When unstrained Cu2MnSnS4 (I-42m) is measured, the saturation moment per atom is 0.5875 μB (in a saturating field, 1.4 K, vibrating-sample magnetometry). According to PBEsol, tetragonal Cu₂MnSnS₄ [I-42m] (same cell size and shape as Cu₂MnSnSe₄) has a net magnetic moment μ of 0.6 μB/atom. Experiment gives CdVO3 (Pnma) a net moment of 0.2 μB/atom (roughly, at 2 K, by SQUID magnetometry, on a polycrystal). At the LDA level, orthorhombic CdVO₃ [Cmmm] shows a net magnetic moment μ of 0.2 μB/atom. As measured, SiO2 (P3221) has an electronic permittivity of 2.4 (α-quartz). At the PBE+D3(BJ) level, α-quartz SiO₂ shows an orientationally averaged electronic relative permittivity ε_r,∞ of 2.424. At the HSE06 level, BaSrZr2O6 [Amm2] shows a calculated minimum direct band gap of 5.178 eV. According to HSE06, orthorhombic LuYAl₂O₆ [Pmma] (ordered Pmma structure with 33% unlike-atom pairs) (remark: doubtful: it includes the strain energy of another functional's geometry) has an energy difference ΔE with respect to the Imm2 ordered configuration of 0.699 meV per atom. When Ge0.9Sn0.1 (alloy, Fd-3m) is measured, the smallest direct gap is 0.53 eV (film, 59 nm, 82 K, photovoltage spectroscopy). According to r2SCAN+D3(BJ), orthorhombic SnGe₉ [Imm2] has a calculated energy gap of 0.0 eV. At the LDA level, tetragonal IrRhAl₂ [P4/mmm] (biaxial ε_∥ = +1%, (001) plane) shows a minimum optical phonon frequency ω_min at the Γ point (imaginary modes negative) of 123.5 1/cm. As measured, BP (F-43m) has a volume of 11.77 Å³/atom (diffraction). At the r2SCAN+D3(BJ)+SOC level, BP [R-3m] shows an average volume per atom of 12 Å^3/atom.